First-principles data

3R-silver indium oxide, -2% isotropic strain within the (112̄0) plane; GAM; calculated direct gap Eg,dir: 1.141 eV; vs experiment: unstrained AgInO2 (3-layer polytype, R-3m): smallest direct gap = 3.0 eV (powder, diffuse reflectance)
NaRuO3 (space group R-3c); r2SCAN (remark: not the ground state); crystallographic density Dx: 5.291 g/cm^3; mean nearest-neighbour (NN) spacing: 2.001 Å; cell length a: 5.360 Å; c: 13.02 Å; ⟨d⟩ from the Na site to its 3 NNs: 2.265 Å
Mg₂Au₂Ga (space group P4/mbm); rev-vdW-DF2; average DOS within approximately ±0.2 eV of the Fermi level: 0.318 states/eV per atom
PdNiAu₆ (space group I4/mmm), -1% isotropic strain within the (001) plane; PBEsol; average DOS within approximately ±0.2 eV of the Fermi level: 0.511 states/eV per atom; ΔE vs. the undeformed cell: 1.040 meV/atom; mean in-plane stress (negative in compression): -0.788 GPa
MgCu₂WN₄ (space group I4̄2m), -1.5% axial strain in the [100] direction; PBEsol; volume per atom: 11.8 Å³/atom
Cu7Tl (space group Fm-3m); PBEsol; lowest zone-centre optic mode frequency (negative when imaginary): 65.42 cm-1
VMoPt₈ (space group P4/m); HSE06; average DOS within approximately ±0.2 eV of the Fermi level: 0.704 states/eV per atom; G_Hill: 103.4 GPa; Young's modulus (Voigt–Reuss–Hill average): 276.7 GPa; C11: 408.4 GPa; C12: 198.0 GPa; C13: 239.9 GPa
VMo₃S₇Te (space group P3m1); rev-vdW-DF2; heat of formation: -0.91 eV per atom
InCoS₂ (space group R3̄m); mBEEF; volume per atom: 18.5 Å³/atom
PdNiInSn (space group P4mm), under uniaxial strain of -3.6% in the [001] direction, other dimensions fixed; PBEsol; calculated band gap: 0.00 eV
SrCaZr₃O₈ (space group Cm); MACE-MPA-0 (machine-learned potential); lowest zone-centre optic mode frequency (negative when imaginary): 90.54 cm-1
TiGaH₆ (space group R3̄m); PBEsol; mean nearest-neighbour (NN) spacing: 1.684 Å; cell length a: 3.680 Å; ⟨d⟩ from the H site to its 2 NNs: 1.611 Å